Simulation summary

When ZrFe2 (Fd-3m) is measured, the volume is 14.83 Å³/atom (diffraction). When C15 ZrFe2 (Fd-3m) is calculated with PBE, the mean atomic volume is 14.5 Å3/atom.
We ran r2SCAN on Zr2B (#166) and found that its mean atomic volume is 17.0 Å3/atom.
When Li2Mg2In (#166) is calculated with r2SCAN, the mean atomic volume is 19.6 Å3/atom.
We ran r2SCAN on ScWC2 (#166) and found that its mean atomic volume is 11.1 Å3/atom.
When ZnNbF6 (#225) is calculated with r2SCAN, the mean atomic volume is 16.0 Å3/atom.
When HoLu3 (Pm-3m) is calculated with r2SCAN, the mean atomic volume is 29.8 Å3/atom.
When Na3GaAl2F12 (P1) is calculated with r2SCAN, the mean atomic volume is 13.6 Å3/atom.
We ran r2SCAN+rVV10 on KLiBe2F6 (I41/a) and found that its mean atomic volume is 12.8 Å3/atom.